Compound, Space group, Case, Method, Result, expt.
InAlP2, P-4m2, -2% uniaxial strain along [001], B3PW91, calculated smallest direct gap 2.954 eV, "In0.5Al0.5P (zincblende random alloy, F-43m): smallest direct gap = 2.6 eV (film, low-temperature optical absorption)"
FeCoNi, I4mm, -, PBE, volume 11.2 Å3/atom, -